| Formula | Symmetry | System | experiment | Theory | Remark | Result |
|---|---|---|---|---|---|---|
| zinc-blende cadmium(II) telluride | - | -3% uniaxial strain along [111] | unstrained CdTe (F-43m): hole mass = 0.72 mₑ (of the heavy hole) | revPBE+D3(BJ) | - | hole eff. mass (directional harmonic avg.) 0.197 m0 |
| ZnGeN2 | R-3m | +2.4% biaxial strain in the (0001) plane, other dimensions held | unstrained ZnGeN2 (Pna21): band gap = 3.2 eV | HSE06@PBE | - | theoretical minimum direct band gap 1.865 eV |
| beta-brass (CuZn) | Pm-3m | at 4 GPa | CuZn (β, Pm-3m) at ambient pressure: resistivity = 4 μΩ cm (298 K, ordered, approximate, read from composition curve) | r2SCAN | - | room-temperature resistivity 3.6 micro-ohm cm |
| hexagonal tungsten monocarbide | No. 187 | +2% biaxial strain in the (0001) plane | - | PBE | without LO-TO splitting | highest-frequency Γ mode without LO–TO splitting 578 cm⁻¹ |